First-principles data

Crystal; Space group; Case; Theory; Remark; Volume per atom [A^3/atom]; expt.
BAl3P3As; Pmm2; -; DFT (r2SCAN); -; 18.7; -
NiCuTe; F-43m; -; DFT (r2SCAN); -; 16.5; -
Y2Sc4In2PN; I4/mmm, tetragonal; -; SevenNet-l3i5 (machine-learned potential); -; 22.0; -
SnPAsO6; P312; -; HISS; -; 11.4; -
zinc-blende aluminum monophosphide; F-43m, cubic; -; DFT (LDA); -; 20.0; -
Nb2MoRh; Fm-3m; -; PET-OMAD-S (machine-learned potential); -; 16.0; -
La2MgZnN; P4/mmm, tetragonal; at 1.5 GPa; rMS-RPBEl; -; 22.4; -
H5NCl2; Imm2; at 8 GPa; PET-OMat-S+D3(BJ) (machine-learned potential); -; 10.4; -
PbSiS2Se2; C2, monoclinic; -; hybrid DFT (HSE06); -; 29.2; -
Ag5Se; P-62m, hexagonal; -; DFT (r2SCAN); -; 18.1; -
Ti2Ge; P-62m, hexagonal; -; DFT-PBEsol; -; 15.9; -
SnPtS2Te2; P2/m, monoclinic; -; optB88-vdW; -; 26.5; -
ordered CaS0.25Se0.75; Cmmm, orthorhombic; -3.6% biaxial strain in the (001) plane; PET-OMAD-S (machine-learned potential); -; 23.3; -
NaScGeBr3Cl3; P1, triclinic; -; DFT (r2SCAN); -; 28.1; -
NiPdZn2As2; P-4m2, tetragonal; -1.5% uniaxial strain along [100]; hybrid DFT (HSE06); -; 16.1; -
WC-type zirconium monotelluride; -; -0.75% uniaxial strain along [11-20]; CHGNet 0.3.0 (machine-learned potential); doubtful: it relaxed to a cell whose proportions differ from the given one's by over 8%; 24.3; unstrained ZrTe (P-6m2): volume 23.63 Å³/atom (diffraction)
GaAlTeS; P3m1; -1.6% biaxial strain in the (0001) plane; r²SCAN+D3(BJ); -; 25.4; -
RuPSe; P21/c, monoclinic; at 9 GPa; DFT (r2SCAN); -; 15.6; -
Y2Zr2Zn3Cd; I4mm; -; DFT-PBEsol; -; 20.5; -
In3Ga3Al2N8; R3m, rhombohedral; -; DFT-PBEsol; -; 12.6; -
WC-type molybdenum mononitride; -; -; revTPSS; -; 10.1; MoN (P63mc): volume 10.01 Å³/atom (diffraction)
Ag2Zn2TeO6; C2/m, monoclinic; at 4 GPa; DFT (r2SCAN); -; 12.9; -
WPd2; Immm, orthorhombic; +3% biaxial strain in the (001) plane; HSEsol; -; 15.0; -
orthorhombic platinum monosilicide; Pnma, orthorhombic; -; hybrid DFT (HSE06); -; 14.9; volume 14.79 Å³/atom (diffraction)
ordered Cd0.2Hg0.8Te; I-4m2, tetragonal; -; PET-MAD-S 1.6 (machine-learned potential); -; 35.5; -
Zn3CdGa2P2N8; P1, triclinic; -; DFT (r2SCAN); -; 11.0; -
Sr2NaLaIr; P4/mmm, tetragonal; -; DFT (r2SCAN); -; 40.5; -
MgO; P3m1; -; PET-OMat-S (machine-learned potential); -; 12.2; MgO (Fm-3m): volume 9.35 Å³/atom (300 K, diffraction)
BaAg2Br8; I422, tetragonal; -; DFT-PBEsol; -; 31.2; -
SnGe2S6; C2/c, monoclinic; -; MACE-MPA-0+D3(BJ) (machine-learned potential); -; 24.0; -
LaAgMgIn4; P4/mmm, tetragonal; -; DFT-PBEsol; -; 24.6; -
PbSi4C5; I-4; -; GFN1-xTB (tight binding); -; 12.1; -